Simulation summary

## ordered CdS0.75Se0.25 (space group Pmm2)
Stillinger-Weber (force field) results
remark: without LO-TO splitting
highest zone-center phonon frequency: 375 cm-1

## ordered Ga0.5Al0.5As (space group P3m1)
GFN1-xTB (tight binding) results
remark: without LO-TO splitting
highest zone-center phonon frequency: 321 cm-1

## zinc-blende CdSe (space group F-43m)
DFT-PBEsol results
remark: without LO-TO splitting
highest zone-center phonon frequency: 167 cm-1
measured: zone-centre TO phonon = 169 cm⁻¹ (zincblende, 300 K)

## Zn2HgO3 (space group P3m1)
MACE-MPA-0 (machine-learned potential) results
remark: without LO-TO splitting
highest zone-center phonon frequency: 548 cm-1

## wurtzite gallium antimonide, -2.4% uniaxial strain along [11-20]
DFT-PBEsol results
remark: without LO-TO splitting
highest zone-center phonon frequency: 226 cm-1
measured: GaSb (F-43m): highest zone-centre phonon = 226 cm⁻¹ (by Raman scattering, on a bulk sample)

## Cu4OS (space group P-43m), +2% uniaxial strain along [111]
DFT-PBEsol results
remark: without LO-TO splitting
highest zone-center phonon frequency: 613 cm-1

## GaIn2ScO6 (space group R3)
SevenNet-l3i5+D3(BJ) (machine-learned potential) results
remark: without LO-TO splitting
highest zone-center phonon frequency: 615 cm-1

## tin selenide, two-dimensional structure
RPBE results
remark: without LO-TO splitting
highest zone-center phonon frequency: 153 cm-1

## BaTi2SnO6 (space group Fm-3m)
MACE-MPA-0 (machine-learned potential) results
remark: without LO-TO splitting
highest zone-center phonon frequency: 745 cm-1

## NbZrCN (space group P4/mmm), -0.5% uniaxial strain along [001]
DFT-PBEsol results
remark: without LO-TO splitting
highest zone-center phonon frequency: 592 cm-1

## Al2Ba (space group Fd-3m)
PET-OMat-S (machine-learned potential) results
remark: without LO-TO splitting
highest zone-center phonon frequency: 205 cm-1

## PbCaPI (space group Pmm2)
PBE+D3(BJ) results
remark: without LO-TO splitting
highest zone-center phonon frequency: 291 cm-1

## NbRuSr2O6 (space group I4/m)
MACE-MPA-0 (machine-learned potential) results
remark: without LO-TO splitting
highest zone-center phonon frequency: 683 cm-1

## ZrAlCN (space group P4/mmm), -0.75% biaxial strain in the (001) plane
DFT-PBE results
remark: without LO-TO splitting
highest zone-center phonon frequency: 583 cm-1

## PtZrS4, two-dimensional structure, -2% uniaxial strain in its plane, at right angles to a shortest lattice vector
SevenNet-0 (machine-learned potential) results
remark: without LO-TO splitting
highest zone-center phonon frequency: 317 cm-1

## AgNiIn2 (space group F-43m)
DFT-PBEsol results
remark: without LO-TO splitting
highest zone-center phonon frequency: 163 cm-1

## ordered CuS0.5Te0.5 (space group P3m1)
PET-OMAD-S (machine-learned potential) results
remark: without LO-TO splitting
highest zone-center phonon frequency: 344 cm-1

## wurtzite indium phosphide (space group P6_3mc), +6.75% shear strain between [11-20] and [1-100]
Vashishta (force field) results
remark: without LO-TO splitting
highest zone-center phonon frequency: 352 cm-1
measured: unstrained InP (zincblende, F-43m): highest zone-centre phonon = 308.2 cm⁻¹ (4.2 K, quoted from earlier work)

## HfZrO4 (space group P21/c)
DFT-PBEsol results
remark: without LO-TO splitting
highest zone-center phonon frequency: 784 cm-1

## Ti2HfCN2 (space group P3m1)
PET-OMAD-S (machine-learned potential) results
remark: without LO-TO splitting
highest zone-center phonon frequency: 676 cm-1

## Cu6SnSb (space group Pmm2)
PET-OMAD-S (machine-learned potential) results
remark: without LO-TO splitting
highest zone-center phonon frequency: 212 cm-1

## ZrZn2 (space group Fd-3m), on the lattice of TaZn2
r2SCAN+SOC results
remark: without LO-TO splitting
highest zone-center phonon frequency: 333 cm-1

## WNbGe2Si2 (space group Amm2)
PET-OMat-S (machine-learned potential) results
remark: without LO-TO splitting
highest zone-center phonon frequency: 315 cm-1

## rutile germanium dioxide (space group P4_2/mnm), +2% uniaxial strain along [100]
DFT-PBEsol results
remark: without LO-TO splitting
highest zone-center phonon frequency: 807 cm-1
measured: unstrained GeO2 (rutile, P42/mnm): highest zone-centre phonon = 870 cm⁻¹ (B2g Raman)